| Formula | Space group | System | experimental value | Method | Remark | Result |
|---|---|---|---|---|---|---|
| Pb₂HfZrO₆ | P4/mmm, tetragonal | - | - | PBEsol | - | ΔE_f -2.51 eV atom⁻¹ |
| CdSnS3 | - | sheet, -0.75% biaxial strain in its plane | - | PET-OMAD-S (machine-learned potential) | - | strain-induced change in total energy 0.747 meV per atom; avg. in-plane σ_2D (tension > 0) -0.637 N/m |
| Ba₂HfNbO₆ | P4/mmm, tetragonal | - | - | MACE-MPA-0 (machine-learned potential) | without LO-TO splitting | highest-frequency Γ mode without LO–TO splitting 627 cm^-1 |
| BeZnSeTe | P3m1, trigonal | +1.5% equibiaxial strain in (0001) | - | optB88-vdW | - | calculated lowest direct band-gap energy E_dir 1.372 eV |
| Cu3TeS3Cl | R3m | +1% biaxial strain in the (11-20) plane | unstrained Cu3TeS3Cl (R3m): volume = 20.34 Å³/atom (293 K, diffraction) | PBE | - | volume per atom 20.9 Å^3/atom |
| W₅MoN₆ | P3m1, trigonal | - | - | PET-OMAD-S (machine-learned potential) | - | single-crystal elastic constant C44 77.62 GPa |
| WVSe2Te2 | P-6m2 | spins ferromagnetic | - | rev-vdW-DF2 | - | cell parameter a 3.439 Å; c lattice constant 13.19 Å; ρ 7.967 g cm⁻³; mean distance to the closest neighbouring atom 2.623 Å |
| lead selenide | Fm3̄m, cubic | in the unit cell of PbS | unstrained PbSe (NaCl type, Fm-3m): zone-centre TO phonon = 44 cm⁻¹ (77 K) | r²SCAN | without LO-TO splitting | highest-frequency Γ mode without LO–TO splitting 80 cm^-1 |